(O2)Mn2F9 (C2/c): calculated and measured properties

Volume. Calculations give 12.08 Å³/atom with r2SCAN+U+rVV10. Experiment gives 12.57 Å³/atom (diffraction).